DFT results

| formula | symmetry | system | functional | remark | result | experiment |
|---|---|---|---|---|---|---|
| Ti7Co6 | R-3m | (10-11) surface plane, film 4.2 angstroms in thickness | vdW-DF-C09 | - | theoretical band gap E_g 0.00 eV | - |
| Mo3SnS6Se2 | P3m1 | substitutional P on the S site (P_{S}) (site 2 of 6), 1/18 substitution | DFT-HSE06 | - | density of states within about 0.4 eV of the Fermi energy 0.082 states/eV per atom | - |
| PbGeTeO6 | P312 | - | r2SCAN+rVV10 | - | ΔH_f -1.50 eV atom⁻¹ | - |
| double perovskite Sr2InReO6 | - | - | DFT-HSE06 | - | cell length a 5.685 Å; unit cell dimension b 5.763 Å; unit-cell parameter c 9.802 Å; density ρ 7.232 g/cm3; mean nearest-neighbour distance 2.084 Å; conventional unit cell angle β 125.1 ° | a = 5.689, b = 5.713 Å (4 K, neutron powder diffraction, on the paper's own axes) |
| Cd3SnSe4 | I-42m | (100) surface, 12.5 Å film | DFT-PBEsol | - | theoretical band gap E_g 0.54 eV | - |
| C11b Cr2Al | - | - | HSEsol | - | density of states within about 0.4 eV of the Fermi energy 0.466 states/eV per atom | - |
| orthorhombic MgSiN2 | Pna2_1 | substitutional Be on the Si site (Be_{Si}), 1/8 substitution | DFT-HSE06 | - | theoretical largest energy gap near the Fermi level 3.897 eV; theoretical ε(lowest unoccupied) − ε(highest occupied) 0.880 eV; total spin moment per cell 2 μB; maximum spin magnetic moment on a single atom 0.440 μB | undoped MgSiN2 (wurtzite-type superstructure, orthorhombic, Pna21): band gap 5.6 eV (powder, X-ray absorption and emission spectroscopy) |
| Y3AlN4 | Pm-3m | - | DFT-PBEsol | doubtful: the cell and its end members may not have kept one structure | mixing energy relative to YN and AlN in the Fm-3m structure 279.1 meV per atom | - |
| ilmenite-type CaSnO3 | - | substitutional Pt on the Sn site (Pt_{Sn}), 1/8 substitution | DFT-HSE06 | - | theoretical largest energy gap near the Fermi level 4.142 eV; theoretical ε(lowest unoccupied) − ε(highest occupied) 4.142 eV | undoped CaSnO3 (R-3): band gap 4.4 eV (powder, optical absorption) |
| Cd4Zn4S7Te | Pm | neutral Zn monovacancy (V_{Zn}) (site 2 of 4), 32 atoms per supercell, pure elements as reference | r2SCAN+D3(BJ) | - | ΔE_f 3.36 eV | - |
| Ti4MoIr5 | P4/mmm | (101) surface plane, film 8.5 angstroms in thickness | HISS | doubtful: it includes the strain energy of another functional's geometry | E_surf 2.94 J m⁻² | - |
| Ti4CuAl | P4/mmm | neutral Al antisite on the Cu site (Al_{Cu}), simulation box of 24 atoms | DFT-r2SCAN | - | density of states within about 0.4 eV of the Fermi energy 0.838 states/eV per atom | - |
| TiMo2Pt | P42/mmc | neutral Ti vacancy, 32-atom cell | r2SCAN+SOC | - | density of states within about 0.4 eV of the Fermi energy 1.032 states/eV per atom | - |
| Zr4GaC2 | Cmcm | neutral Ga monovacancy (V_{Ga}), 42 atoms per supercell, pure elements as reference | r2SCAN+SOC | doubtful: it includes the strain energy of another functional's geometry | ΔE_f 2.84 eV | - |
| Sr2In4O7N | P1 | dopants on nearby sites | r2SCANh | - | theoretical ε(lowest unoccupied) − ε(highest occupied) 1.328 eV; total spin moment per cell 2 μB; maximum spin magnetic moment on a single atom 0.802 μB | - |
| CdGa2GeN4 | I-42m | - | MACE-MPA-0+D3(BJ) (machine-learned potential) | - | elastic stiffness c44 124.4 GPa; highest phonon frequency at q = 0 for the cell used in the calculation 694.5 cm^-1; Poisson's ratio (Voigt–Reuss–Hill average) 0.291; longitudinal wave speed c_L in a polycrystal 6.587 km/s; S-wave velocity of the polycrystalline material 3.578 km/s; Debye temperature from elastic wave velocities 512.9 K | - |